First-principles data

ReMgSr₂S₆ (I4/m) | DFT (PBE) | ρ_calc 4.382 g/cm³ | mean NN distance 2.517 Å | lattice parameter along the a axis 6.540 Å | unit cell dimension c 10.25 Å | shortest Re nearest-neighbor distance 2.359 Å
Cr₂GeO₄F₂ (Pnma) | r2SCAN meta-GGA (remark: not the ground state) | ρ_calc 4.693 g/cm³ | mean NN distance 1.831 Å | lattice parameter along the a axis 9.250 Å | b 8.785 Å | unit cell dimension c 4.853 Å | average distance from the Cr site to its 6 nearest neighbors 1.954 Å
L12 MnNi₃ (Pm-3m) | DFT (PBEsol) | ρ_calc 8.906 g/cm³ | mean NN distance 2.479 Å | lattice parameter along the a axis 3.505 Å | average distance from the Mn site to its 12 nearest neighbors 2.479 Å [observed: a = 3.593 Å (diffraction)]
RbCdF3 (Pm-3m), -0.75% biaxial strain in the (110) plane | DFT (PBE) | ρ_calc 4.672 g/cm³ | mean NN distance 2.426 Å | shortest Cd–neighbor distance in the first coordination shell 2.234 Å | longest Cd bond length in the first coordination shell 2.251 Å | (110) out-of-plane strain 0.733 % [observed: unstrained RbCdF3 (perovskite (cubic), Pm-3m): density = 4.971 g/cm³ (298 K, X-ray)]
HfZrSr₂O₆ (P4/mbm) | DFT (PBEsol) | ρ_calc 6.610 g/cm³ | mean NN distance 2.175 Å | lattice parameter along the a axis 5.725 Å | unit cell dimension c 8.292 Å
Zr₂SrBaO₆ (P4/mmm) | DFT (PBE) | ρ_calc 5.649 g/cm³ | mean NN distance 2.263 Å | lattice parameter along the a axis 4.198 Å | unit cell dimension c 8.396 Å | average distance from the Zr site to its 6 nearest neighbors 2.099 Å
A15 AlMo₃, +2.4% isotropic strain within the (001) plane | r2SCAN meta-GGA | ρ_calc 8.326 g/cm³ | mean NN distance 2.562 Å | shortest Al–neighbor distance in the first coordination shell 2.755 Å | longest Al bond length in the first coordination shell 2.831 Å | (001) out-of-plane strain -1.273 % [observed: unstrained AlMo3 (Pm-3n): density = 8.2 g/cm³]
1T-HfS2 (P-3m1) | PBE+D3(BJ) | ρ_calc 6.243 g/cm³ | mean NN distance 2.536 Å | lattice parameter along the a axis 3.598 Å | unit cell dimension c 5.755 Å | average distance from the S site to its 3 nearest neighbors 2.536 Å [observed: density = 6.03 g/cm³ (hexagonal, theoretical density), a = 3.635, c = 5.837 Å (octahedral coordination)]